Simulation summary

orthorhombic Fe₄Co₃MnB₄ (Amm2, #38) / PBEsol / calculated Eg 0.0 eV
MgGeN2 (R-3m) / DD-r²SCANH / calculated Eg 4.4 eV; vs observed: MgGeN2 (Pna21): band gap 4.28 eV (film, optical transmittance)
hexagonal InGaS₃ (P6₁, #169) / PBEsol / calculated Eg 2.1 eV; vs observed: band gap 2.73 eV (imaging spectroscopic ellipsometry)
α-cesium lead bromide / HSE06 / calculated Eg 2.3 eV
rhombohedral CS₁₄ (R-3m, #166), at 2 GPa / r²SCANh / calculated Eg 3.3 eV
LaMo2SiGeC (P4mm) / PBEsol+DMFT / calculated Eg 0.0 eV
triclinic Hf₃PtSe₈ (P-1, #2), P-1 order / LDA (remark: doubtful: the gap is so narrow that the bands may be crossed or inverted) / calculated Eg 0.1 eV
NbPt4S6Se4 (P3m1) / PBEsol+DMFT / calculated Eg 0.0 eV
hexagonal Ti₅Al (P-62m, #189) / HSE12s / calculated Eg 0.0 eV
rhombohedral MnFeCo₄Ga₂ (R3m, #160), R3m order with 75% unlike pairs / r²SCAN / calculated Eg 0.0 eV
SrC4O4 (I41/amd), on the lattice of CaC4O4 / MS0 / calculated Eg 4.4 eV
trigonal VMo₂Si₃C₆ (P3m1, #156), +1% uniaxial strain along [1-100] / HSE06 / calculated Eg 0.0 eV
triclinic C₆H₁₆O₁₄ (P-1, #2) / HSE06+D3 / calculated Eg 6.9 eV
monoclinic OsS₂Br₁₂ (C2/m, #12) / HISS / calculated Eg 1.8 eV
hexagonal MoIr₃ (P6₃/mmc, #194), +3% uniaxial strain along [1-100] / HSE06 / calculated Eg 0.0 eV
orthorhombic Pd₃Au₄ (Immm, #71) / mBEEF / calculated Eg 0.0 eV
tetragonal AgCu₅P (P4/mmm, #123), -1.2% biaxial strain in the (100) plane / vdW-DF2 / calculated Eg 0.0 eV
orthorhombic nickel monosilicide (Pmmn, #59), +5.4% shear strain between [010] and [100] / HSE06 / calculated Eg 0.0 eV; vs observed: unstrained NiSi (Pnma): band gap 0 eV (a metal, no gap)
monoclinic Zr₂VS₄Te₂ (Cm, #8), +3% shear strain between [010] and [001] / HSE06+D3(BJ) / calculated Eg 0.0 eV
tetragonal Hf₆Zn₄InPb (I4/mmm, #139), +2% biaxial strain in the (001) plane / HSE06 / calculated Eg 0.0 eV
orthorhombic BiVSe₄ (Pnna, #52) / HSE06 / calculated Eg 0.0 eV
tetragonal MgCoC₄N₄Se₄ (I-4, #82) / GW (G₀W₀@r²SCAN) / calculated Eg 3.7 eV
tetragonal cadmium tin phosphide (P-4m2, #115) / r²SCAN0 / calculated Eg 1.5 eV; vs observed: CdSnP2 (I-42d): band gap 1.17 eV
La3Ni4Ga2 (C2/m) / r²SCAN / calculated Eg 0.0 eV